Simulation summary

CaAl2 in P6/mmm, started as P6/mmm by DFT-PBE → DOS near E$_{F}$ (about ±0.2 eV) 0.458 states/eV per atom, avg. Fermi velocity v$_{F}$ 7.323 10⁵ m/s, G$_{H}$ 37.68 GPa, Hill-averaged Young's modulus 88.77 GPa, elastic stiffness c11 131.3 GPa, elastic stiffness c12 26.67 GPa [expt.: CaAl2 (Fd-3m): Young's modulus = 85.5 GPa (nanoindentation)]
Co-Ni-Al compound CoNiAl$_{2}$ in P4/mmm, no. 123, [100]–[001] shear strain: +1.5% by DFT-PBE → magnetic moment per atom 0.1 μB/atom
AuGaSe2 in P3m1 by DFT-PBEsol → DOS near E$_{F}$ (about ±0.2 eV) 0.300 states/eV per atom, avg. Fermi velocity v$_{F}$ 3.285 10⁵ m/s
tritin tetranitride (Sn$_{3}$N$_{4}$) in P31c, no. 159 by DFT (LDA) → mean atomic volume 17 Å3/atom
ordered WS$_{1.5}$Se$_{0.5}$ in P3m1, no. 156, cell parameters taken from Ge$_{2}$S$_{3}$Se by rev-vdW-DF2 → mean nearest-neighbor separation 2.483 Å, mean W-site bond distance (CN = 6) 2.494 Å
NaCl-type tin(II) selenide by optB88-vdW → G$_{H}$ 28.71 GPa, Hill-averaged Young's modulus 71.91 GPa, elastic stiffness c11 123.0 GPa, elastic stiffness c12 11.07 GPa, elastic stiffness c44 17.73 GPa, Hill-averaged Poisson ratio 0.252 [expt.: SnSe (Pnma): Young's modulus = 26.4 GPa (ultrasonic pulse echo), Poisson's ratio = 0.37 (ultrasonic pulse echo); SnSe (α, Pnma): shear modulus = 16 GPa]
SnGeTi2O8 in P3, at 6 GPa by MACE-MPA-0 (machine-learned potential) → mean atomic volume 18 Å3/atom
Li$_{4}$GeCO$_{6}$ in C2, no. 5, at a pressure of 12 GPa by HSE06@PBE → computed bandgap 6.5 eV
Cd$_{6}$TeS$_{3}$Se$_{2}$ in Cm, no. 8, ε$_{biax}$ = -1% in the (001) plane by Stillinger-Weber (force field) → mean atomic volume 27 Å3/atom
Al4PAs2Sb in I-42m by DFT-PBEsol → average electron effective mass 0.22 m_e
ruthenium(IV) sulfide (RuS$_{2}$) in Pa$\bar{3}$, no. 205, cell parameters taken from RuSe$_{2}$ by DFT-PBEsol → lowest zone-centre optic mode frequency (negative when imaginary) 133.0 1/cm
rock-salt carborundum in Fm$\bar{3}$m, no. 225 by non-SCC DFTB (tight binding) → relative energy E$_{rel}$ vs. the P63mc (form 1) polymorph 896.7 meV per atom
ordered Cd$_{0.5}$Zn$_{0.5}$S in P$\bar{4}$m2, no. 115, ε$_{biax}$ = +1% in the (110) plane by DFT-PBE → strain along the (110) plane normal -1.309 %
ordered Cd$_{0.25}$Hg$_{0.25}$Zn$_{0.5}$Se in P3m1, no. 156, ε$_{biax}$ = +2% in the (0001) plane by DFT-PBEsol → strain along the (0001) plane normal -1.468 %
dizirconium silicide (Zr$_{2}$Si) in R$\bar{3}$m, no. 166 by rev-vdW-DF2 → computed bandgap 0.0 eV [expt.: Zr2Si (tetragonal, I4/mcm): band gap = 0 eV (metallic, no gap)]
GeSc$_{2}$Se$_{2}$Te$_{2}$ in Imm2, no. 44 by DFT (r2SCAN) → E$_{f}$ -1.1 eV/atom